DFT results

1. half-Heusler TiCoSb (F-43m): r2SCAN+rVV10 vL 5.99 km/s, shear sound velocity 3.37 km/s, Debye characteristic temperature 437 K [experiment: longitudinal speed of sound 5.691 km/s (half-Heusler, ceramic), transverse speed of sound 3.237 km/s, Debye temperature 417 K (half-Heusler, from elastic constants, sound velocity measurement)]
2. scheelite-type barium molybdate (I41/a): PBE+D3 formation enthalpy -2.6 eV atom⁻¹ [experiment: formation enthalpy -1550 kJ/mol (scheelite, tetragonal, powder, 298.15 K, solution calorimetry)]